At the MACE-MPA-0 (machine-learned potential) level, AgGaSeTe [Cc] (biaxially strained by -1.2% in the (001) plane) shows a mean atomic volume of 28.5 Å3/atom.
In the lab, unstrained LiNbO3 (R3c) shows a smallest direct gap of 4.3 eV (single crystal, 298 K, direct transition). At the LDA level, paraelectric lithium niobate ((0001) in-plane biaxial strain of +3%, no out-of-plane cell relaxation) shows a calculated Eg (direct) of 2.551 eV.
According to PBE, PbSiGe2 [P3m1] has a mean density of states in a window of roughly ±0.2 eV centred on EF of 0.151 states/eV per atom.
At the PBEsol level, AgZn₂GaS₄ [Pmn2₁] shows a calculated Eg (direct) of 1.515 eV.
According to r2SCAN, CuZr [Cmcm] (-1.5% biaxial strain in the (100) plane) has a mean density of states in a window of roughly ±0.2 eV centred on EF of 0.959 states/eV per atom, an average Fermi velocity of 2.523 10⁵ m/s, a strain energy of 4.506 meV/atom and a direction-averaged in-plane stress σip (positive for tension) of -2.539 GPa.
Experimentally, Sb2Se3 (Pnma) has a smallest direct gap of 1.22 eV. At the HSE06@PBE level, Sb₂Se₃ (antimony selenide) [Pnma] shows a calculated Eg (direct) of 1.237 eV.
According to PBE, HfNb₅N₆ [C2/m] has a minimum distance from Hf to its nearest neighbors of 2.168 Å and a longest Hf bond length in the first coordination shell of 2.229 Å.
According to r2SCAN+D3(BJ), a 2D sheet of ordered SnGePI₀.₅Br₀.₅ (remark: doubtful) has an EA of 4.22 eV.
At the PBEsol level, Cs₂HgBiF₆ [Fm3̄m] (at a pressure of 1 GPa) shows a mean atomic volume of 21.3 Å3/atom.
According to optB88-vdW, TaNbCN [P3m1] (biaxially strained by +2.4% in the (0001) plane) has a mean density of states in a window of roughly ±0.2 eV centred on EF of 0.649 states/eV per atom.
At the PBE level, HfZrNiGe₄ [Cmcm] shows an E_form of -0.54 eV atom⁻¹.
At the PBEsol level, YSc₄GaN₆ [P4mm] (at a pressure of 6 GPa) shows a calculated energy gap of 0.00 eV.
According to SCAN, CdCuO₂ [R3m] (under uniaxial strain of +1% in the [0001] direction, other dimensions fixed) has a total magnetic moment per atom of 0.25 μB per atom.
At the r2SCAN level, ordered In₀.₅Ga₀.₅P₀.₅Sb₀.₂₅As₀.₂₅ [Cm] shows a mass density of 5.085 g/cm^3, a ⟨dNN⟩ of 2.470 Å, a cell parameter a of 13.67 Å, a lattice constant b of 8.305 Å, a cell parameter along the c axis of 9.920 Å and an angle β between the conventional lattice vectors a and c of 133.3 °.
According to PBEsol, SnSi₂O₆ [C222] (+1.2% [010] uniaxial strain) has a longest Si bond length in the first coordination shell of 1.624 Å and a strain averaged over the two transverse directions of -0.398 %.
In the lab, unstrained LaCrGe3 (hexagonal, P63/mmc) shows a saturation moment per atom of 0.25 μB. According to LDA, LaCrGe3 [P63/mmc] (-3% biaxial strain in the (0001) plane) has a total magnetic moment per atom of 0.24 μB per atom.